Simulation summary

According to GLLB-SC, hexagonal ZnTe [P63mc, no. 186] (+2% uniaxial strain along [11-20]) has a theoretical smallest direct gap of 1.799 eV. Experiment gives ZnTe (P63mc) a band gap of 2.3 eV (nanostructure, micro-photoluminescence of single nanowires at room temperature).